Simulation summary

- GeZrBi2Br2, 2D slab, on the lattice of HfZrBi2Br2: HSE06 (remark: doubtful: this k-mesh is coarse for a metal) work function 4.40 eV
- Rh6MoW (P-6m2, hexagonal): GGA-PBEsol N(E) within ~0.2 eV of EF 0.776 states/eV per atom
- NbSi3C2Ge2 (Amm2, orthorhombic), at 10 GPa: GGA-PBE N(E) within ~0.2 eV of EF 0.306 states/eV per atom
- PtNi (P2, monoclinic), +1.6% uniaxial strain along [001]: MACE-MPA-0 (machine-learned potential) average volume per atom 13.6 Å³ per atom
- NaTl-type AlLi: GGA-PBE N(E) within ~0.2 eV of EF 0.182 states/eV per atom, mean Fermi velocity ⟨vF⟩ 5.397 10⁵ m/s
- Si6GeC5 (P31m), +1.5% uniaxial strain along [11-20]: r²SCAN unit-cell edge length a 5.565 Å, cell parameter along the c axis 5.271 Å, mass density 3.507 g/cm3, average nearest-neighbor distance 1.941 Å, distance from silicon to the closest atom in its first coordination shell 1.879 Å, distance from silicon to the furthest atom in its first coordination sphere 1.999 Å
- wurtzite GaP (P63mc), -2% biaxial strain in the (10-10) plane: GGA-PBEsol cell parameter along the c axis 6.189 Å, mass density 4.289 g/cm3, average nearest-neighbor distance 2.327 Å, distance from gallium to the closest atom in its first coordination shell 2.327 Å, distance from gallium to the furthest atom in its first coordination sphere 2.343 Å, strain perpendicular to the (10-10) plane 1.172 %; vs experimental value: GaP (P63mc): a = 3.839, c = 6.34 Å (nanostructure, powder X-ray diffraction); unstrained GaP (zincblende, F-43m): density 4.15 g/cm³ (single crystal, X-ray density, X-ray diffraction)
- MoKS2 (P-1, triclinic): GGA-PBEsol calculated direct gap Eg,dir 0.874 eV
- K2NiF4-type ZrSr2O4, -0.8% uniaxial strain along [001]: WC (remark: doubtful) me* 0.51 mₑ
- Co3PtSi4 (Amm2, orthorhombic): GGA-PBEsol distance from silicon to the furthest atom in its first coordination sphere 2.830 Å
- Nb2CaO6 (P42/mnm, tetragonal), -2.4% biaxial strain in the (001) plane: PW91 directional harmonic mean hole mass ⟨1/mh*⟩⁻¹ 2.278 mₑ
- B20 MnSi (P213), +1% biaxial strain in the (001) plane, other dimensions held: LDA net magnetic moment μ 0.42 μ_B/atom; vs experimental value: unstrained MnSi (cubic B20, P213): saturation moment per atom 0.2 μB (single crystal, SQUID magnetometry)
- W3MoSe7Te (P3m1), +1% uniaxial strain along [1-100]: LDA calculated band gap 0.64 eV
- SrZrO3 (Pnma): GGA-PBEsol heat of formation -3.40 eV per atom; vs experimental value: formation enthalpy -1768 kJ/mol (orthorhombic perovskite, powder, 298.15 K, emf third-law analysis combined with binary oxide data)
- PdFe2 (C2/m): PET-OMat-S (machine-learned potential) (remark: not the ground state; doubtful: it relaxed to a cell whose proportions differ from the given one's by over 8%) heat of formation 0.01 eV per atom
- Ga7AlP8 (P3m1), -3% biaxial strain in the (0001) plane: revPBE average volume per atom 20.6 Å³ per atom
- Al7Sn (P4/mmm, tetragonal), on the lattice of GaAl7: PET-OMAD-S (machine-learned potential) VRH shear modulus G 30.55 GPa, Hill Young's modulus EH 83.15 GPa, single-crystal elastic constant C11 146.8 GPa, single-crystal elastic constant C12 70.78 GPa, single-crystal elastic constant C13 83.14 GPa, single-crystal elastic constant C33 129.1 GPa
- Ge2Si (P-3m1, trigonal): HSE06 calculated direct gap Eg,dir 1.386 eV
- NaC (I41/acd, tetragonal): MACE-MPA-0 (machine-learned potential) single-crystal elastic constant C44 9.94 GPa, Poisson's ratio (Voigt–Reuss–Hill average) 0.372, longitudinal wave velocity of the polycrystalline aggregate 6.564 km s⁻¹, transverse acoustic velocity vT in polycrystalline form 2.962 km s⁻¹, Debye temperature from elastic wave velocities 379.5 K
- FeMnNb2 (P4/mmm, tetragonal): MACE-MPA-0 (machine-learned potential) single-crystal elastic constant C44 63.47 GPa, Poisson's ratio (Voigt–Reuss–Hill average) 0.348, longitudinal wave velocity of the polycrystalline aggregate 5.944 km s⁻¹, transverse acoustic velocity vT in polycrystalline form 2.866 km s⁻¹, Debye temperature from elastic wave velocities 394.2 K
- Cr2ZnO4 (Fd-3m, cubic), no spin: r²SCAN (remark: doubtful: it includes the strain energy of another functional's geometry) total energy with respect to the ferromagnetically initialized calculation 2183 meV per Cr atom
- Bi2In2Pd3Co3 (Pmm2, orthorhombic), +1% biaxial strain in the (010) plane: PET-OMat-S (machine-learned potential) average volume per atom 19.0 Å³ per atom
- ZrSiC2 (P63mc), -2.25% uniaxial strain along [0001]: r²SCAN me* 0.52 mₑ
- AgAuCuSn (P3m1), -3% biaxial strain in the (0001) plane: GGA-PBE N(E) within ~0.2 eV of EF 0.412 states/eV per atom, mean Fermi velocity ⟨vF⟩ 9.032 10⁵ m/s